Simulation summary

trigonal GaCu2AlO4 in P-3m1, mercury substituting for gallium, substituted fraction x = 1/4 / revPBE+D3(BJ) / total magnetization of the cell 0.957 μB / max. atomic spin moment m_s 0.111 μB
trigonal ordered NbS1.5Se0.5 in P3m1 / r2SCAN+rVV10 (remark: doubtful) / DOS within ~0.4 eV of E_F 0.666 states/eV per atom
orthorhombic MoW2S8O in Cmmm / PET-MAD-S 1.6 (machine-learned potential) (remark: doubtful: the cell and its end members may not have kept one structure) / ΔH_mix relative to W2MoO9 (Cmmm) and W2MoS9 (Cmmm) 180.1 meV atom⁻¹
trigonal Sn2HfS5Se in P3m1, antimony substituting for selenium, substituted fraction x = 1/4 / PBE+D3(BJ) / substitution energy E_sub 1.42 eV
tetragonal ordered Sn0.5Ge0.5O2 in P-421m / HSE06@PBE / theoretical energy gap 2.87 eV
monoclinic ordered CdAs1.5P0.5 in C2 / PET-OMat-S+D3(BJ) (machine-learned potential) / polycrystalline shear modulus in the Voigt-Reuss-Hill approximation 18.61 GPa / isotropic Young's modulus in the Voigt–Reuss–Hill (VRH) scheme 48.53 GPa / maximum zone-centre phonon frequency ω_max of the modelled cell 361.8 cm-1 / ΔH_mix relative to CdAs2 (I4122) and CdP2 (I4122) 10.53 meV atom⁻¹ / Poisson's ratio ν_H in the Hill approximation 0.304 / longitudinal acoustic velocity (polycrystalline average) 3.458 km/s
orthorhombic platinum monosilicide, with -2% equibiaxial strain applied parallel to (001) / LAK / DOS within ~0.4 eV of E_F 0.251 states/eV per atom
tetragonal Hf3C2N in I4/mmm / PET-OMat-S (machine-learned potential) / enthalpy of formation -1.33 eV per atom
orthorhombic ZrHfCo4Si2Ge2 in Amm2 / PBE / DOS within ~0.4 eV of E_F 0.657 states/eV per atom / ΔH_mix relative to Co4HfZrSi4 (Cmmm) and Co4HfZrGe4 (Cmmm) 3.595 meV atom⁻¹
orthorhombic Sn2Ni2TiHf in Pmn21 / PBE / a 4.272 Å / lattice parameter b 8.533 Å / unit cell dimension c 6.049 Å
hexagonal Sc5Si3 in P63/mcm, neutral silicon-site vacancy, Sc-rich environment, 32 atoms per supercell / PBEsol / formation enthalpy 1.00 eV
β-trisilicon tetranitride in P63/m, neutral native nitrogen interstitial, N-rich environment, 28 atoms per supercell / PBEsol (remark: doubtful: it includes the strain energy of another functional's geometry) / formation enthalpy 4.74 eV
Th2Cu in I4/mcm, (101) surface, 11.1 Å film / PBEsol / DOS within ~0.2 eV of E_F 1.275 states/eV per atom
IrTe2 in P-3m1, (10-10) surface, 6.8 Å film / optB88-vdW / theoretical energy gap 0.00 eV; vs observed: bulk IrTe2 (C2/m): band gap = 0 eV (a metal, no gap)
GeSSe, neutral Se-on-S antisite in a sheet, 48-atom cell / HSE06@PBE / theoretical largest spacing between adjacent energy levels near the Fermi level 0.673 eV / theoretical occupied-unoccupied gap 0.673 eV
monoclinic NbTaO5 in Cm / HSE06@PBE / theoretical largest spacing between adjacent energy levels near the Fermi level 4.695 eV / theoretical occupied-unoccupied gap 4.695 eV